Simulation summary

| Formula | Symmetry | System | Theory | Remark | Result | measured |
|---|---|---|---|---|---|---|
| 2H-MoSSe | - | at 1 GPa | vdW-DF-C09 | - | volume 18.3 Å³ per atom | - |
| Mo1 N1 | P6_3/mmc, hexagonal | +5.4% shear, axes [1-100] and [0001] | PBE | - | mean distance to the nearest neighbour 2.121 Å; shortest distance from Mo to its first shell of neighbours 2.095 Å; longest distance from Mo to its first shell of neighbours 2.279 Å | - |
| SrGd2Al2O7 | I4/mmm | - | PBE+U | - | formation energy -3.61 eV per atom | - |
| Cd3 Ni1 Y10 | P6_3/mmc, hexagonal | - | PBE | - | largest spin moment on one atom 0.000 μB | - |
| ordered MoTe0.5S1.5 | Cm, monoclinic | uniaxially strained by +3% along [001], zero transverse strain | PBE+D3(BJ) | - | hole mass (harmonic mean over directions) 0.860 m_e; energy relative to the unstrained cell 9.238 meV/atom; uniaxial stress, positive in tension 5.276 GPa | - |
| TiO2 | P6422 | -2% biaxial strain in the (0001) plane | MS2 | - | calculated smallest direct gap 3.895 eV | unstrained TiO2 (anatase, I41/amd): smallest direct gap = 3.98 eV (experiment quoted from earlier work) |
| F4 Li1 Na1 Ni1 | P4_122, tetragonal | - | PBE+U | - | largest spin moment on one atom 1.840 μB | - |
| ordered Hf0.75Zr0.25O2 | P1, triclinic | biaxially strained by +1.5% in the (001) plane, cell otherwise fixed | GLLB-SC | - | calculated smallest direct gap 7.359 eV | - |
| ordered NbW0.5Mo0.5S4 | Pmm2, orthorhombic | biaxially strained by +2% in the (010) plane | optB88-vdW | - | density of states within about 0.4 eV of the Fermi level 0.422 states/eV per atom | - |
| LaYO3 | P3m1 | at 5 GPa | PBEsol | - | static dielectric constant 19.3 | LaYO3 (Pnma): static permittivity = 29 (film, La2O3 and Y2O3 combined 1:1) |
| Mn5 Nb5 Si6 | P31m, trigonal | at 2 GPa | r2SCAN | doubtful | volume 14.5 Å³ per atom | - |
| ordered Hf0.5Zr0.5TaSi2 | Pmm2, orthorhombic | biaxially strained by +3% in the (001) plane | r2SCAN | - | lattice constant a 3.132 Å; lattice constant b 8.762 Å; lattice constant c 5.040 Å; density 8.931 g/cm³; mean distance to the nearest neighbour 2.754 Å; shortest distance from Hf to its first shell of neighbours 2.857 Å | - |
| Cd1 Cu1 S2 | P-4m2, tetragonal | at 2 GPa | PBE | - | lattice constant a 3.924 Å; lattice constant c 5.454 Å; density 4.747 g/cm³; mean distance to the nearest neighbour 2.338 Å; shortest distance from Cu to its first shell of neighbours 2.280 Å; longest distance from Cu to its first shell of neighbours 2.280 Å | - |
| ordered GaAs0.2Sb0.8 | I-4m2, tetragonal | biaxially strained by +2% in the (110) plane | PBE | - | strain normal to the (110) plane -1.708 % | - |
| Br1 In2 Ni3 P1 | R3m, rhombohedral | - | r2SCAN | doubtful: it includes the strain energy of another functional's geometry | formation energy -0.27 eV per atom | - |
| CsCl-type TlCl | - | - | B3PW91 | - | calculated smallest direct gap 3.199 eV | smallest direct gap = 3.41 eV (CsCl structure, 4.2 K, X6+ to X6-) |
| Al3 Cu1 | P4/mmm, tetragonal | - | r2SCAN | - | volume 14.6 Å³ per atom | - |
| Pd3Nb2S8 | Pbam | -2.25% biaxial strain in the (001) plane, other dimensions held | PBE | - | mean distance to the nearest neighbour 2.368 Å; shortest distance from Pd to its first shell of neighbours 2.332 Å; longest distance from Pd to its first shell of neighbours 2.500 Å | - |
| chalcopyrite CuBS2 | - | biaxially strained by -0.5% in the (001) plane | PBEsol | doubtful | mean in-plane stress, positive in tension -1.140 GPa | - |
| Ca2 Cu1 O3 | Immm, orthorhombic | - | r2SCAN | - | density of states within about 0.2 eV of the Fermi level 0.115 states/eV per atom | - |
| N1 Ta1 | P6_3/mmc, hexagonal | biaxially strained by -1.5% in the (0001) plane | PET-OMat-S (machine-learned potential) | - | volume 10.7 Å³ per atom | unstrained N1 Ta1 (P63/mmc): volume = 9.89 Å³/atom (diffraction) |
| Ga2AlN3 | P3m1 | - | GW (G₀W₀@PBE) | - | calculated band gap 3.38 eV | Ga2AlN3 (alloy, P63mc): band gap = 4.09 eV (film, photoluminescence peak) |
| HgZn7Te8 | Pm | - | PBE0@PBE | - | calculated band gap 2.36 eV | - |
| anti-Ruddlesden-Popper Ca4Sb2O | I4/mmm | -3% biaxial strain in the (001) plane, other dimensions held | WC | - | calculated band gap 0.72 eV | - |
| ordered Ge0.5Si0.5O2 | Cmmm, orthorhombic | uniaxial strain ∥ [001]: +2% | PBE+D3(BJ) | - | energy relative to the unstrained cell 4.898 meV/atom; uniaxial stress, positive in tension 9.064 GPa | - |
| MgCuSSe | Pmm2 | - | PET-OMat-S (machine-learned potential) | - | formation energy -0.65 eV per atom | - |
| Pt1 S2 Se2 Sn1 | P2/m, monoclinic | - | LDA | - | volume 21.2 Å³ per atom | - |
| Pt1 Se8 Sn2 Ti1 | C2/m, monoclinic | - | rSCAN | - | calculated band gap 0.22 eV | - |
| Al2 Ru1 | I4/mmm, tetragonal | uniaxial strain ∥ [100]: +2% | PBE | - | volume 14.1 Å³ per atom | - |
| ordered NaTa0.5Nb0.5O3 | P4/mmm, tetragonal | uniaxial strain ∥ [110]: +3.6% | LAK | - | calculated band gap 2.22 eV | - |
| Ba2AlTaO6 | Fm-3m | - | WC | doubtful | mean electron effective mass 0.90 electron masses | - |
| Ge | P43212 | - | Tersoff (force field) | - | transverse speed of sound in a polycrystal 1.995 km/s; elastic Debye temperature 235.5 K | Ge (Fd-3m): transverse speed of sound = 3.1 km/s (293 K); Ge (phase not stated): Debye temperature = 366 K (1 to 4 K, calorimetric) |